Compound & Symmetry & Case & lab value & Theory & Remark & Result \\
\hline
VO$_{2}$ (vanadium oxide) & - & 2D sheet & - & DFT (LDA) & doubtful & lowest zone-center optical phonon frequency (negative if imaginary) -131.6 cm^-1 \\
tetragonal intermetallic HfTaPtZn & P4mm & - & - & PET-MAD-S 1.6 (machine-learned potential) & - & lowest zone-center optical phonon frequency (negative if imaginary) 77.95 cm^-1 \\
GeS & - & sheet, -2% biaxial strain in its plane & - & MACE-MPA-0 (machine-learned potential) & - & lowest zone-center optical phonon frequency (negative if imaginary) 82.95 cm^-1 \\
MgCu2-type ScAl$_{2}$ & - & +4.5% biaxial strain in the (001) plane & - & DFT (r2SCAN) & - & lowest zone-center optical phonon frequency (negative if imaginary) 148.9 cm^-1 \\
AlB5P6 & P-62m & - & - & rVV10 & - & lowest zone-center optical phonon frequency (negative if imaginary) -118.3 cm^-1 \\
monoclinic SiO$_{2}$ & C2/c & - & SiO2 (amorphous): electronic permittivity = 2.13 (293 K, square of refractive index); SiO2 (quartz, P3121): refractive index = 1.552 (single crystal, at 515 nm) & DFT (PBE) & - & lowest zone-center optical phonon frequency (negative if imaginary) 61.81 cm^-1; orientationally averaged electronic relative permittivity ε$_{r}$,∞ 2.202; long-wavelength index of refraction (isotropic average) 1.484 \\
tetragonal Na$_{3}$VO$_{4}$ (sodium vanadium oxide) & I$\bar{4}$2m & +0.8% biaxial strain in the (001) plane & - & DFT (PBEsol) & - & lowest zone-center optical phonon frequency (negative if imaginary) 134.2 cm^-1; orientationally averaged electronic relative permittivity ε$_{r}$,∞ 2.677; long-wavelength index of refraction (isotropic average) 1.636; extraordinary minus ordinary refractive index -0.005 \\
Sn2BiTaO6 & I4/m & - & - & SevenNet-0 (machine-learned potential) & - & lowest zone-center optical phonon frequency (negative if imaginary) -222.4 cm^-1 \\
tetragonal Pt$_{2}$NCl & P$\bar{4}$m2 & -0.8% biaxial strain in the (001) plane & - & DFT (PBEsol) & - & lowest zone-center optical phonon frequency (negative if imaginary) 101.5 cm^-1 \\
In4P3Sb & Amm2 & - & - & GFN1-xTB (tight binding) & - & lowest zone-center optical phonon frequency (negative if imaginary) -31.59 cm^-1 \\
rhombohedral ordered ZrS$_{1.75}$Se$_{0.25}$ & R3m & - & - & DFT (PBE) & - & lowest zone-center optical phonon frequency (negative if imaginary) 55.11 cm^-1 \\
cubic SiC$_{7}$ & P$\bar{4}$3m & +1.6% biaxial strain in the (001) plane & - & DFT (PBE) & - & lowest zone-center optical phonon frequency (negative if imaginary) 521.3 cm^-1 \\
rhombohedral ordered GeS$_{0.75}$Se$_{0.25}$ & R$\bar{3}$m & - & - & PET-OMAD-S (machine-learned potential) & - & lowest zone-center optical phonon frequency (negative if imaginary) -88.27 cm^-1 \\
cubic Tl$_{3}$PBr$_{6}$ & Fm$\bar{3}$m & - & - & SevenNet-0 (machine-learned potential) & - & lowest zone-center optical phonon frequency (negative if imaginary) -46.59 cm^-1 \\
orthorhombic intermetallic Eu$_{2}$CrMnBi$_{4}$ & Imm2 & - & - & PET-OMat-S (machine-learned potential) & - & lowest zone-center optical phonon frequency (negative if imaginary) 40.83 cm^-1 \\
tetragonal NbAs (niobium arsenide) & I4$_{1}$md & -1.2% biaxial strain in the (001) plane & - & DFT (PBE) & - & lowest zone-center optical phonon frequency (negative if imaginary) 145.4 cm^-1 \\
trigonal ordered Ga$_{0.5}$Al$_{0.5}$N & P3m1 & +1% biaxial strain in the (11-20) plane & Ga0.5Al0.5N (alloy, P63mc): electronic permittivity = 4.4 (film, in the basal plane, infrared ellipsometry) & DFT (PBEsol) & - & lowest zone-center optical phonon frequency (negative if imaginary) 180.3 cm^-1; orientationally averaged electronic relative permittivity ε$_{r}$,∞ 5.180; long-wavelength index of refraction (isotropic average) 2.276 \\
tetragonal RbPbI$_{2}$Br & P4/mmm & at 2 GPa & - & PET-OMAD-S (machine-learned potential) & - & lowest zone-center optical phonon frequency (negative if imaginary) -33.91 cm^-1 \\
CaSr4 & R-3m & - & - & PET-OMAD-S (machine-learned potential) & - & lowest zone-center optical phonon frequency (negative if imaginary) 28.27 cm^-1 \\
CuAu-I ordered InGaAs2 & P-4m2 & +0.75% biaxial strain in the (001) plane & - & vdW-DF-C09 & - & lowest zone-center optical phonon frequency (negative if imaginary) 61.41 cm^-1 \\
WN2 & P63/mmc & +1.2% uniaxial strain along [0001] & - & DFT (PBE) & - & lowest zone-center optical phonon frequency (negative if imaginary) 121.4 cm^-1; orientationally averaged electronic relative permittivity ε$_{r}$,∞ 14.21; long-wavelength index of refraction (isotropic average) 3.770 \\
AgCo2Sn & F-43m & - & - & MACE-MPA-0 (machine-learned potential) & - & lowest zone-center optical phonon frequency (negative if imaginary) 55.03 cm^-1 \\
perovskite KMgF$_{3}$ & Pm$\bar{3}$m & - & electronic permittivity = 1.85 (single crystal, infrared reflectivity at room temperature), refractive index = 1.404 (at 632.8 nm) & DFT (PBEsol) & - & lowest zone-center optical phonon frequency (negative if imaginary) 143.8 cm^-1; orientationally averaged electronic relative permittivity ε$_{r}$,∞ 2.116; long-wavelength index of refraction (isotropic average) 1.455; extraordinary minus ordinary refractive index 0.000 \\
PtSe$_{2}$ (platinum selenide) & - & 2D sheet, on the lattice of HfSe2 & - & PET-OMAD-S (machine-learned potential) & - & lowest zone-center optical phonon frequency (negative if imaginary) 177.6 cm^-1 \\
tetragonal PtNiGe (platinum nickel germanide) & I$\bar{4}$m2 & - & - & PET-OMat-S (machine-learned potential) & - & lowest zone-center optical phonon frequency (negative if imaginary) 126.0 cm^-1 \\
Ta3V3B8 & Cm & - & - & MACE-MPA-0 (machine-learned potential) & - & lowest zone-center optical phonon frequency (negative if imaginary) 143.7 cm^-1 \\
Si3P4 & P31c & - & - & DFT (PBEsol) & - & lowest zone-center optical phonon frequency (negative if imaginary) 77.57 cm^-1 \\
tetragonal LaSmCuO$_{4}$ (lanthanum samarium copper oxide) & I4mm & - & - & MACE-MPA-0 (machine-learned potential) & - & lowest zone-center optical phonon frequency (negative if imaginary) 112.4 cm^-1 \\
trigonal intermetallic MgAl$_{2}$ & P$\bar{3}$m1 & - & - & DFT (LDA) & - & lowest zone-center optical phonon frequency (negative if imaginary) 129.5 cm^-1 \\
rhombohedral LiNbO$_{3}$ & R3c & +2.4% uniaxial strain along [11-20], other dimensions held & - & DFT (PBE) & - & lowest zone-center optical phonon frequency (negative if imaginary) 137.2 cm^-1 \\
monoclinic intermetallic TiNbMo$_{2}$ & P2/m & - & - & DFT (PBEsol) & - & lowest zone-center optical phonon frequency (negative if imaginary) 166.2 cm^-1 \\
rhombohedral Ga$_{7}$NSb$_{6}$ & R3m & - & - & PET-OMat-S (machine-learned potential) & - & lowest zone-center optical phonon frequency (negative if imaginary) -92.35 cm^-1 \\